MgSO4 (anhydrous magnesium sulfate) [Cmcm] by DFT (PBE) => atomic volume 11.6 A^3/atom [measured: volume 11.03 Å³/atom (300 K, diffraction)]
LiCr2O4 [Pmn21] by r2SCAN+U => atomic volume 9.5 A^3/atom